HSE gives TbCuSeS (space group P21/c) (remark: 4f levels left out) a computed lowest direct bandgap of 1.75 eV and a computed Eg^SOC of 1.70 eV. LDA gives Cu2Mg3 (space group P4132) a crystal density of 4.27 g cm⁻³, a decomposition energy ΔEd (compound minus competing phases) of 67 meV/atom and a density of states at the Fermi energy of 0.28 per eV per atom. r²SCAN gives Al3Cd2Be12Au16Cu2Ir10 (space group Cm) a crystal density of 15.10 g cm⁻³, a decomposition energy ΔEd (compound minus competing phases) of 17 meV/atom, a cohesive energy Ec of 4.69 eV/atom and a density of states at the Fermi energy of 0.20 per eV per atom. r²SCAN predicts that the (112) surface plane of ZnY2 (space group Pnma) has a work function of 3.35 eV. r²SCAN predicts that Y2Ni2O7 (space group Imma) has a modulus of rigidity (G) of 115 GPa and a tensile modulus of 291 GPa. HSEsol gives PbTiB2O6 (space group R-3) a computed lowest direct bandgap of 4.13 eV, a computed Eg^SOC of 3.93 eV, a crystal density of 5.56 g cm⁻³ and a decomposition energy ΔEd (compound minus competing phases) of 40 meV/atom. r2SCAN+rVV10 gives CoSn-type TlPt a ΔHf of -0.15 eV/atom. r2SCAN+rVV10 gives WYB4 (space group Pbam) an incompressibility of 232 GPa. r2SCAN+rVV10 gives In7As5Te3 (space group Cc) a magnetic moment per atom of 0.00 μB per atom. r2SCAN+rVV10 gives the (110) surface plane of WSnCs2N4 (space group Imm2) a surface energy σ of 0.23 J/m2. r2SCAN+rVV10 predicts that the (010) surface plane of TbCsBr4 (space group P-1) (against: Si) (remark: about 0.7 eV more on a face of like energy; 4f levels left out) has a semilocal ionization energy of 6.85 eV and an EA (semi-local DFT) of 2.65 eV. r2SCAN+U gives NiTi(PO4)2 (space group Pnnm) a Li insertion capacity of 88 mAh/g. HSE gives Ti4Cs18O17 (space group P-1) a computed bandgap of 1.88 eV. r²SCAN gives TlZr2ScB5 (space group P-3m1) a ΔHf of -0.86 eV/atom. r²SCAN gives Rb2Sb4O11 (space group C2/m) a magnetic moment per atom of 0.00 μB per atom. RPBE predicts that the (201) surface of Ti2Pd2In (space group P4/mbm) has a RPBE adsorption energy of C of 1.80 eV. r²SCAN predicts that PtSr2O4 (space group I41/acd) has a ΔHf of -2.11 eV/atom. r²SCAN predicts that Hf3CoPt2Sn3 (space group Imm2) (remark: the magnetic order is undecided) has a largest site-resolved magnetic moment of 0.74 Bohr magnetons, a saturation magnetization of 0.04 T, an abs((N_↑ − N_↓)/(N_↑ + N_↓)) at EF of 61 % and a FM stabilisation energy against the most favourable competing order of 0.0 meV per magnetic atom. r2SCAN+rVV10 predicts that Ga2Mn2Se5 (space group P-3m1) has a ΔHf of -0.79 eV/atom. r2SCAN+U, at the ground state's structure predicts that GdSrO2F (space group Pnma) has an estimated energy separation from the Ce³⁺ 5d state to the conduction band minimum of -0.10 eV. r²SCAN predicts that Sc3SbS3 (space group I4132) has an average volume per atom of 23.1 Å3/atom. r²SCAN predicts that CaMgGe (space group Pnma) has an average volume per atom of 23.1 Å3/atom. r²SCAN gives SrIr4Ga3Bi (space group P4/nmm) (remark: the magnetic order is undecided) a largest site-resolved magnetic moment of 0.07 Bohr magnetons, a saturation magnetization of 0.03 T, an abs((N_↑ − N_↓)/(N_↑ + N_↓)) at EF of 12 % and a FM stabilisation energy against the most favourable competing order of 2 meV per magnetic atom. r²SCAN predicts that Mn3CdB (space group Pm-3m) has a magnetic moment per atom of 2.00 μB per atom. r²SCAN predicts that the (100) surface plane of beryllium selenide (space group P42/mnm) has a surface energy σ of 0.34 J/m2. GGA-PBEsol gives barium bismuthate (space group P-1) a computed lowest direct bandgap of 1.20 eV. GGA-PBEsol predicts that TiPdPr2O7 (space group Imma) has a ΔHf of -2.56 eV/atom. HSE predicts that germanium arsenide (space group R-3) has a computed lowest direct bandgap of 1.85 eV and a computed Eg^SOC of 1.80 eV. Experimentally, GeAs (monoclinic layered, C2/m) has a band gap of 0.8 eV (single crystal, 77 K, scanning tunnelling spectroscopy). r²SCAN gives Ba23SrBi15O60(NO4) (space group R3m) a magnetic moment per atom of 0.00 μB per atom. r²SCAN gives the (0001) surface plane of RuTc3O (space group P-3m1) a surface energy σ of 0.04 J/m2. r²SCAN predicts that Zn3BeTe4 (space group I-42m) has a high-frequency dielectric constant ε∞ (r2SCAN) of 7.60. r²SCAN gives Zr2O6Te (space group P21) an average volume per atom of 13.1 Å3/atom.